A two-dimensional structure of ordered GeAs₀.₅P₀.₅ was studied in PBE+D3(BJ), where its electron affinity (EA) equals 3.71 eV.
Within PBEsol, the V_Ti⁰ defect (10-fold site) in ordered Zr₀.₂₅Ti₀.₇₅Si₂ (space group No. 21) (calculated in a cell of 36 atoms) is found to have a mean radial shift ⟨Δr⟩ of the defect's first neighbours (negative if inward) of -0.033 Å and a largest atomic shift in the host crystal of 0.126 Å.
The (111) facet of cubic diamond (carbon) (16.4-Å-thick slab passivated with hydrogen) was studied in HSE06, where its computed lowest direct bandgap equals 3.241 eV. Measurements on bulk C (diamond, Fd-3m) find a smallest direct gap of 7.3 eV (Γ25'v to Γ15c).
The V_Sn⁰ defect in ordered Sn₀.₅Si₀.₅O₂ (space group No. 65) (calculated in a cell of 24 atoms) was studied in r2SCAN+D3(BJ) (remark: doubtful: the moment doesn't fit the electron count, so bands are partly filled on this k-mesh), where its total spin moment ms of the cell equals 1.839 Bohr magnetons and its largest local magnetic moment (spin contribution) equals 0.230 Bohr magnetons.
Within HSE06, Se substituting for Br in double perovskite Cs2AgInBr6 (space group Fm-3m) (8.33% Se) is found to have a computed widest band gap in the vicinity of the Fermi level of 0.988 eV, a computed HOMO-LUMO energy gap ΔEHL of 0.988 eV, a total spin moment ms of the cell of 1 Bohr magnetons and a largest local magnetic moment (spin contribution) of 0.443 Bohr magnetons. As measured, undoped Cs2AgInBr6 (Fm-3m) has an optical gap of 2.36 eV (powder, diffuse reflectance).
the NbMo₂ (0001) surface (space group No. 164) (slab thickness = 5.6 Å) was studied in rVV10, where its workfunction equals 4.11 eV.
ScBi₂FeO₆ (space group No. 146) was studied in PBEsol (remark: not the ground state), where its lattice parameter a equals 5.641 Å, its unit-cell edge length c equals 14.07 Å, its ρ_calc equals 7.899 g/cm³, its ⟨dNN⟩ equals 2.055 Å and its average nearest-neighbor distance around Bi (CN = 6) equals 2.385 Å.
Within PBEsol, the (11-20) surface of Sn2GeSi (space group R3m) (8.7 Å film, hydrogen-capped) (remark: doubtful: it includes the strain energy of another functional's geometry) is found to have a surface energy γ relative to the bulk crystal and gas-phase H₂ of 0.358 J/m2.